DFT results

crystal & symmetry & theory & calculated bandgap energy [eV] & measured \\
\hline
KV3O8 & P21/m & r2SCAN meta-GGA & 2.3 & band gap = 1.91 eV (powder, diffuse reflectance) \\
delafossite AgScO2 & - & DD-r²SCANH with spin-orbit coupling & 4.0 & optical gap = 3.8 eV (powder, diffuse reflectance) \\
SrBi5O9 & P1 & HSE06 hybrid DFT & 1.6 & - \\
MgCd3S4 & P-43m & DD-RSH-CAM with spin-orbit coupling & 3.4 & - \\